Q: What does r²SCAN+rVV10 give for CuCd2BSe4 in I-4?
A: The energy of formation is -0.43 eV/atom.

Q: What does r2SCAN give for Mg₃O₈Ta₂ in R-3m?
A: The energy of formation is -2.99 eV/atom.

Task: estimate the r²SCAN+rVV10 result for Sc2Hg3In3 in Pmmm.
Answer: energy of formation -0.39 eV/atom

Task: estimate the r2SCAN result for AsBaIn in Pnma.
Answer: energy of formation -1.01 eV/atom

Task: estimate the r²SCAN+rVV10 result for F₄₈P₁₆PbPd₃ in I-4m2.
Answer: energy of formation -2.38 eV/atom

Task: estimate the r2SCAN result for LaMg₆Sn₂ in C2/m.
Answer: energy of formation -0.27 eV/atom

Q: What does r²SCAN+rVV10 give for S₆Sc₄Tl in Cmcm?
A: The energy of formation is -1.93 eV/atom.

Task: estimate the optB86b-vdW result for YTiSi in P4/nmm.
Answer: energy of formation -0.69 eV/atom

Task: estimate the HSE06 result for HfS₃Tl₂ in P2₁/m.
Answer: energy of formation -1.11 eV/atom

Q: What does HSE06+D3 give for Sc₂Se₂Te in Fddd?
A: The energy of formation is -1.79 eV/atom.

Task: estimate the r2SCAN result for Hg₂MgSSe₂ in Cmc2₁.
Answer: energy of formation -0.67 eV/atom

Q: What does r²SCAN+rVV10 give for C₈CaF₈N₈S₈Sn₇ in Cm?
A: The energy of formation is -0.77 eV/atom.

Task: estimate the r2SCAN result for Li₂O₃Pb in C2/c.
Answer: energy of formation -1.58 eV/atom

Q: What does r2SCAN give for Pd₅Y₃ in P-62m?
A: The energy of formation is -0.91 eV/atom.

Q: What does r²SCAN+rVV10 give for Ba3Sn2 in R-3?
A: The energy of formation is -0.75 eV/atom.

Q: What does r²SCAN0 give for Al₇B₁₆Bi₈CuO₄₈ in P1?
A: The energy of formation is -2.38 eV/atom.

Task: estimate the r²SCAN+rVV10 result for Au₂CdGeS₂Te₂ in C2.
Answer: energy of formation -0.19 eV/atom

Q: What does r²SCAN+rVV10 give for rutile-type IrO₂?
A: The energy of formation is -0.99 eV/atom.
When it is measured, the formation enthalpy is -249.4 kJ/mol (tetragonal, 298 K).

Task: estimate the r2SCAN result for MoB in I41/amd.
Answer: energy of formation -0.53 eV/atom
In experiments on MoB (I41/amd), the formation enthalpy is -104 kJ/mol (at 298 K).

Q: What does r2SCAN give for C₂IrU₂ in I4/mmm?
A: The energy of formation is -0.46 eV/atom.

Q: What does r2SCAN give for S₂Te₃Y₄ in C2/m?
A: The energy of formation is -1.90 eV/atom.

Q: What does r²SCAN+rVV10 give for Cd₂SeTe₃Zn₂ in C2?
A: The energy of formation is -0.58 eV/atom.

Task: estimate the r²SCAN+U result for BaW2O6 in C2/m.
Answer: energy of formation -2.47 eV/atom

Q: What does r²SCAN+rVV10 give for Bi3Se2Br in Cmmm?
A: The energy of formation is -0.19 eV/atom.

Task: estimate the LDA result for Zr₃C₂H in P-3m1.
Answer: energy of formation -0.85 eV/atom

Q: What does r²SCAN+rVV10 give for CaZnBi2 in P4/nmm?
A: The energy of formation is -0.47 eV/atom.

Q: What does r2SCAN give for Ca2Bi2O5 in P-1?
A: The energy of formation is -2.17 eV/atom.

Task: estimate the HSE06 result for BiClO₃Ti in Pnma.
Answer: energy of formation -2.07 eV/atom

Q: What does HSE06+D3 give for Sb2TeSe2 in R3m?
A: The energy of formation is -0.23 eV/atom.

Task: estimate the r²SCANh result for AlCuMg₁₄O₁₆ in Pmmm.
Answer: energy of formation -2.86 eV/atom

Task: estimate the r2SCAN result for AlBa₃O₅ in Pnma.
Answer: energy of formation -2.85 eV/atom

Task: estimate the r²SCAN+U result for O₉TmV₃ in C2/c.
Answer: energy of formation -2.71 eV/atom